We ran PBEsol on MgHg5Se2Te4 (P3m1) (remark: doubtful) and found that its lattice constant c is 22.14 Å.
We ran r2SCAN on InGaSb2 (P4/mmm) (+1% uniaxial strain along [110]) (remark: doubtful: the k-mesh, or the interpolation on it, may be too coarse) and found that its lattice constant c is 5.948 Å, its mean distance to the nearest neighbour is 2.954 Å, its shortest distance from Sb to its first shell of neighbours is 2.954 Å and its mean transverse strain is -0.183 %.
We ran r2SCAN on CaAg2Si2 (I4/mmm) (under biaxial strain of -2.4% in the (100) plane) and found that its lattice constant c is 10.29 Å, its density is 5.616 g/cm³, its mean distance to the nearest neighbour is 2.560 Å, its shortest distance from Ag to its first shell of neighbours is 2.548 Å, its longest distance from Ag to its first shell of neighbours is 2.583 Å and its strain normal to the (100) plane is 1.713 %.
When CO2 (R-3m) (at 1 GPa) is calculated with HSE06+D3 (remark: doubtful: two programs disagree under rVV10), the lattice constant c is 5.297 Å and the change in volume is -10.40 %.
We ran r2SCAN on TiSi4C5 (R3m) (uniaxial strain ε = +2% along [1-100]) and found that its lattice constant c is 38.46 Å, its density is 3.319 g/cm³, its mean distance to the nearest neighbour is 1.901 Å, its shortest distance from Si to its first shell of neighbours is 1.858 Å, its longest distance from Si to its first shell of neighbours is 1.932 Å and its mean transverse strain is -0.339 %.
We ran HSE06 on MgSc2GeN4 (I-42m) (uniaxial strain ε = -1.5% along [100]) and found that its lattice constant c is 9.265 Å, its density is 3.837 g/cm³, its mean distance to the nearest neighbour is 1.965 Å, its shortest distance from Ge to its first shell of neighbours is 1.881 Å, its longest distance from Ge to its first shell of neighbours is 1.881 Å and its mean transverse strain is 0.614 %.
We ran r2SCAN on Sc4Ag2MgAl (R-3m) (uniaxial strain ε = +1.5% along [11-20]) and found that its lattice constant c is 23.99 Å, its density is 4.454 g/cm³, its mean distance to the nearest neighbour is 2.930 Å, its shortest distance from Ag to its first shell of neighbours is 2.907 Å, its longest distance from Ag to its first shell of neighbours is 3.579 Å and its mean transverse strain is -0.437 %.
When TiVN2 (R-3m) (uniaxial strain ε = -2.4% along [11-20]) is calculated with r2SCAN, the lattice constant c is 14.50 Å, the density is 5.871 g/cm³, the mean distance to the nearest neighbour is 2.067 Å, the shortest distance from Ti to its first shell of neighbours is 2.077 Å, the longest distance from Ti to its first shell of neighbours is 2.099 Å and the mean transverse strain is 0.608 %.
We ran r²SCAN+rVV10 on NbMo3Se2Te6 (P3m1) (remark: doubtful: two programs disagree under rev-vdW-DF2) and found that its lattice constant c is 27.70 Å.
We ran r2SCAN on BaSrGa2F10 (Imm2) and found that its lattice constant c is 5.888 Å and its density is 4.192 g/cm³.
We ran r2SCAN on ordered TiIn0.5Al0.5 (P4/mmm) (under biaxial strain of -0.8% in the (100) plane) and found that its lattice constant c is 8.276 Å, its density is 5.705 g/cm³, its mean distance to the nearest neighbour is 2.812 Å, its shortest distance from In to its first shell of neighbours is 2.872 Å, its longest distance from In to its first shell of neighbours is 3.029 Å and its strain normal to the (100) plane is 0.453 %.
When Ga2Se3 (P61) (under biaxial strain of +0.5% in the (10-10) plane) is calculated with HSE06, the lattice constant c is 19.18 Å, the density is 4.866 g/cm³, the mean distance to the nearest neighbour is 2.384 Å, the shortest distance from Se to its first shell of neighbours is 2.336 Å, the longest distance from Se to its first shell of neighbours is 2.481 Å and the strain normal to the (10-10) plane is -0.353 %.
When Fe5BGe2 (I4/mcm) (under biaxial strain of +2% in the (100) plane) is calculated with PBEsol, the lattice constant c is 4.559 Å, the density is 8.109 g/cm³, the mean distance to the nearest neighbour is 2.228 Å, the shortest distance from Fe to its first shell of neighbours is 2.166 Å, the longest distance from Fe to its first shell of neighbours is 2.379 Å and the strain normal to the (100) plane is -1.443 %.
When MgCu2WN4 (I-42m) (uniaxial strain ε = +3% along [100]) is calculated with r2SCAN, the lattice constant c is 8.782 Å, the density is 6.746 g/cm³, the mean distance to the nearest neighbour is 1.934 Å, the shortest distance from N to its first shell of neighbours is 1.881 Å, the longest distance from N to its first shell of neighbours is 2.076 Å and the mean transverse strain is -1.249 %.
When MgCdSeTe (R3m) (under biaxial strain of -2% in the (10-10) plane) is calculated with HSE06, the lattice constant c is 21.32 Å, the density is 4.725 g/cm³, the mean distance to the nearest neighbour is 2.666 Å, the shortest distance from Cd to its first shell of neighbours is 2.645 Å, the longest distance from Cd to its first shell of neighbours is 2.773 Å and the strain normal to the (10-10) plane is 1.936 %.
We ran PBEsol on K2CdCl4 (C2/m) (remark: doubtful) and found that its lattice constant c is 8.194 Å and its mean distance from the Cd site to its 2 nearest neighbours is 2.556 Å.
When RuCo2NiAl4 (P4/mmm) (under biaxial strain of +2.4% in the (100) plane) is calculated with PBEsol, the lattice constant c is 2.978 Å, the density is 6.520 g/cm³, the mean distance to the nearest neighbour is 2.516 Å, the shortest distance from Al to its first shell of neighbours is 2.514 Å, the longest distance from Al to its first shell of neighbours is 2.523 Å and the strain normal to the (100) plane is -1.913 %.
When Co3Ga2In2 (R-3m) (under biaxial strain of -1.5% in the (10-10) plane) is calculated with r2SCAN, the lattice constant c is 19.36 Å, the density is 8.902 g/cm³, the mean distance to the nearest neighbour is 2.418 Å, the shortest distance from In to its first shell of neighbours is 2.540 Å, the longest distance from In to its first shell of neighbours is 3.239 Å and the strain normal to the (10-10) plane is 1.540 %.
When Sr3Ga2Cu2O5Se2 (I4/mmm) (+0.5% uniaxial strain along [100]) is calculated with r2SCAN, the lattice constant c is 27.34 Å, the density is 6.055 g/cm³, the mean distance to the nearest neighbour is 2.237 Å, the shortest distance from Se to its first shell of neighbours is 2.489 Å, the longest distance from Se to its first shell of neighbours is 2.495 Å and the mean transverse strain is -0.187 %.
We ran r2SCAN on ordered In0.4Al0.6P (R3m) (under biaxial strain of +1.5% in the (10-10) plane) and found that its lattice constant c is 49.73 Å, its density is 3.370 g/cm³, its mean distance to the nearest neighbour is 2.427 Å, its shortest distance from P to its first shell of neighbours is 2.375 Å, its longest distance from P to its first shell of neighbours is 2.586 Å and its strain normal to the (10-10) plane is -1.001 %.
When Pu2Rh2In (P4/mbm) (uniaxial strain ε = +1.6% along [100]) is calculated with PBEsol, the lattice constant c is 3.643 Å, the density is 13.28 g/cm³, the mean distance to the nearest neighbour is 2.781 Å, the shortest distance from Pu to its first shell of neighbours is 2.759 Å, the longest distance from Pu to its first shell of neighbours is 2.942 Å and the mean transverse strain is -0.628 %.
When tetragonal TlInTe2 (under biaxial strain of -3% in the (100) plane) is calculated with r2SCAN, the lattice constant c is 7.062 Å, the density is 7.225 g/cm³, the mean distance to the nearest neighbour is 2.997 Å, the shortest distance from Te to its first shell of neighbours is 2.819 Å, the longest distance from Te to its first shell of neighbours is 2.819 Å and the strain normal to the (100) plane is 2.829 %. In experiments on unstrained TlInTe2 (tetragonal TlSe-type (B37), I4/mcm), a = 8.48, c = 7.189 Å (powder, X-ray diffraction).
When Mo7Co6 (R-3m) (uniaxial strain ε = +3% along [1-100]) is calculated with r2SCAN, the lattice constant c is 25.48 Å, the density is 10.04 g/cm³, the mean distance to the nearest neighbour is 2.451 Å, the shortest distance from Co to its first shell of neighbours is 2.307 Å, the longest distance from Co to its first shell of neighbours is 2.945 Å and the mean transverse strain is -0.898 %.
When Au4Ga (I-42m) is calculated with r2SCAN (remark: doubtful), the lattice constant c is 5.506 Å.